Formula & Symmetry & Functional & Remark & V/N [Å^3/atom] & observed \\
\hline
orthorhombic CsPbBr3 (cesium lead bromide) & Cmcm & GGA-PBEsol & - & 37.2 & CsPbBr3 (Pnma): volume = 39.66 Å³/atom (293 K, diffraction) \\
tetragonal Hf2Rh2Au & P4/mbm & PET-OMat-S (machine-learned potential) & - & 17.9 & - \\
Hf4TaNbSe6Te6 & P1 & r²SCAN+D3(BJ) & - & 27.0 & - \\
orthorhombic Ba3LaRuZnO8 & Amm2 & GGA-PBEsol & - & 15.0 & - \\
tetragonal Cu2NiIn & P4/nmm & GGA-PBEsol & - & 13.2 & - \\
orthorhombic CsPrCdTe3 & Cmcm & GGA-PBEsol & - & 37.6 & volume = 38.59 Å³/atom (293 K, diffraction) \\
LuNi4Cd & F-43m & GGA-PBEsol & - & 13.5 & - \\
Ge4Bi2TaNbO12 & P1 & rev-vdW-DF2 & doubtful: the cells may differ in a second way, such as a distortion that only some of them made, so their differences needn't come from the stated change & 16.6 & - \\
monoclinic Ta3NbC & C2/m & PET-OMat-S (machine-learned potential) & - & 15.8 & - \\
orthorhombic MgSc3In & Cmcm & GGA-PBEsol & - & 22.3 & - \\
monoclinic YCuSi3 & P2/m & r²SCAN & - & 17.0 & - \\
monoclinic In2Ga2Se3Te & Pm & HSE06+D3 & - & 29.0 & - \\
tetragonal In2PBi & I-42d & PET-OMat-S+D3(BJ) (machine-learned potential) & - & 31.3 & - \\
monoclinic VSn2PtS7Te & Cm & r²SCAN & - & 23.1 & - \\
tetragonal Hf2FePtSb2 & I-42d & PBEsol+U & - & 19.3 & - \\
monoclinic Ti3PdNi3P4 & Pm & SevenNet-l3i5 (machine-learned potential) & - & 13.7 & - \\
BaZn2Al5 & Immm & PET-MAD-S 1.6 (machine-learned potential) & - & 19.9 & - \\
Ba2Pt6AlP & R-3m & GGA-PBEsol & - & 20.7 & - \\
monoclinic ZrSn2Te2Se4 & Cm & rev-vdW-DF2 & - & 28.6 & - \\
tetragonal HfCo2B2 & I4/mmm & SevenNet-0 (machine-learned potential) & - & 10.2 & - \\
orthorhombic AgCu2AsSe2S2 & Fmm2 & r²SCAN & - & 21.0 & - \\
Sc3Zn4Al2 & C2/m & PET-OMat-S (machine-learned potential) & - & 18.0 & - \\
cubic NbMo & Fd-3m & PET-OMat-S (machine-learned potential) & - & 16.9 & - \\
rhombohedral GdTlTe2 & R-3m & mBEEF & - & 35.9 & - \\